When KLiBeCl4 [Ama2] is calculated with PBE, the theoretical density is 1.81 g/cm3, the E_compound − E_competing phases is -7 meV/atom and the energy of cohesion is 3.47 eV/atom.
When MnSbO4 [I4_1/a] is calculated with r2SCAN+rVV10, the E_form is -1.8 eV/atom.
When YCo2Ge2 [I4/mmm] (double counting: fixed, kelvin: 600) is calculated with PBEsol+DMFT at 600 K with a fixed double counting, paramagnetic, the paramagnetic DMFT band gap is 0.0 eV, the DMFT mass enhancement is 1.5, the DMFT electronic specific heat coefficient per formula unit is 14.6 mJ/(mol K²), the largest persistent on-site moment along one axis in the paramagnetic DMFT solution is 0.3 μB and the maximum root-mean-square z component of the instantaneous local moment in DMFT is 1.42 μB.
When Cu2Hg(CN)4 [P1] is calculated with r2SCAN+rVV10, the E_form is 0.5 eV/atom.
We ran r2SCAN on technetium(VI) oxide [P6/mmm] and found that its theoretical density is 4.24 g/cm3, its E_compound − E_competing phases is 65 meV/atom, its energy of cohesion is 5.09 eV/atom and its DOS(EF) is 0.49 per eV per atom.
When UPdSi [Pnma] is calculated with PBE, the volume is 19 Å³/atom.
We ran r2SCAN on Tl4MoO5 [Cc] and found that its magnetic moment per atom is 0.0 μB/atom.
When Mg2ZnN2 [P3m1] is calculated with r2SCAN, the volume is 11 Å³/atom.
When AgF4 [Fdd2] is calculated with r2SCAN, the maximum altermagnetic splitting ΔE_max is 0.12 eV, the average altermagnetic spin splitting is 0.014 eV and the stabilization energy of the best altermagnetic state over the best non-altermagnetic state is 0.6 meV per magnetic atom.
When Ne2LuInF6 [Fm-3m] is calculated with r2SCAN, the E_form is -2.9 eV/atom.
When lutetium orthotantalate [P2_1] (compare: structure) is calculated with PBE, the band-gap energy calculated with the Perdew–Burke–Ernzerhof functional is 3.60 eV.
We ran HSE06 on KBS2O8 [I-4] and found that its computed band gap is 8.2 eV.
In experiments on Sc2O3 (Ia-3), the band gap is 6.3 eV. We ran PBE on B-type scandium sesquioxide [C2/m] and found that its computed band gap is 3.5 eV.
When BiAl(BO3)2 [C2] is calculated with HSE06, the E_form is -2.4 eV/atom.
When HfSeS [P3m1] is calculated with r2SCAN, the E_form is -1.7 eV/atom.
We ran r2SCAN+U on TlNi3O6 [C2/m] and found that its computed Eg (direct) is 0.48 eV.